DFT results

| Formula | Symmetry | System | Functional | Remark | Theoretical E_gap [eV] | observed |
|---|---|---|---|---|---|---|
| CeWO4Cl | Pc | on the r2SCAN+U structure | r²SCANh | - | 2.0 | - |
| CdIn2S4 | Fd-3m | - | PBE | - | 1.0 | band gap = 2.2 eV (spinel, 298 K, indirect) |
| rocksalt samarium monotelluride | - | 4f electrons in the valence | PBEsol+U | - | 0.0 | band gap = 0.63 eV (cubic, 4f-5d transition) |
| pyrochlore lanthanum zirconate | - | - | B3LYP | - | 6.0 | - |
| nickel tungstate | P2/c, no. 13 | on the r2SCAN+U structure | G0W0@HSE06 | - | 4.6 | band gap = 2.97 eV (wolframite) |
| Tl3VS4 | I-43m | - | r²SCAN0 | - | 3.8 | band gap = 1.8 eV |
| potassium tetraborate | P-1, no. 2 | - | HSEsol | - | 6.6 | - |
| CuNb3O8 | P21/c, no. 14 | on the r2SCAN structure | r²SCAN0 | - | 2.6 | band gap = 1.3 eV (300 K) |
| chalcopyrite lithium indium telluride | - | on the r2SCAN+rVV10 structure | DD-RSH-CAM with spin-orbit coupling | - | 2.5 | band gap = 1.46 eV (chalcopyrite) |
| Na2SO3 | P-3 | - | revPBE+D3 | - | 5.0 | - |
| FeSb2O4 | P42/mbc | - | r²SCAN, corrected for spin-orbit coupling | - | 0.2 | - |
| potassium lead chloride | P21/c, no. 14 | on the r2SCAN+rVV10 structure | LC-ωPBE | it relaxed far from the starting structure | 9.4 | band gap = 4.79 eV (monoclinic) |
| CsCuS6 | P-1, no. 2 | - | r²SCANh | - | 1.9 | band gap = 2.2 eV |
| K2Hg3Sn2S8 | Aea2 | - | HSE06 | - | 2.4 | band gap = 2.39 eV (α, orthorhombic) |
| KH3Se2O6 | Pbcn | - | r²SCAN0 | - | 7.5 | optical gap = 4.9 eV (single crystal, 298 K, approximate value, optical absorption edge) |
| Tl2TeBr6 | P4/mnc, no. 128 | - | HSE06 | - | 2.9 | optical gap = 2.06 eV (optical) |
| rock-salt CaO | Fm-3m | - | HSE06 | - | 5.3 | band gap = 7.09 eV (rock-salt) |
| Sm4GaSbS9 | Aea2, no. 41 | on the r2SCAN structure | HISS | 4f levels left out | 3.5 | band gap = 2.23 eV (orthorhombic) |
| skutterudite cobalt triarsenide | Im-3, no. 204 | on the r2SCAN structure | HLE17 | - | 0.0 | band gap = 0.25 eV (skutterudite, approximate) |
| Ba3Sr2Ti5O15 | C2/m, no. 12 | - | vdW-DF3-opt2 | - | 1.8 | Ba0.6Sr0.4TiO3 (alloy, Pm-3m): optical gap = 3.1 eV (ceramic, UV-vis absorption) |
| NaAsS2 | P21/c, no. 14 | on the r2SCAN structure | LC-ωPBE | - | 6.5 | band gap = 2.23 eV |
| lead sesquioxide | P21/c, no. 14 | on the r2SCAN structure | QSGW | - | 2.7 | - |
| rocksalt rubidium iodide | Fm-3m, no. 225 | on the r2SCAN+rVV10 structure | r²SCAN with spin-orbit coupling | - | 4.2 | band gap = 6.24 eV (from Wannier series limit, n=1 and 2 lines, optical exciton series) |
| chalcopyrite AgInSe2 | I-42d | on the r2SCAN+rVV10 structure | HSE06 | - | 0.9 | band gap = 1.2 eV (chalcopyrite, direct) |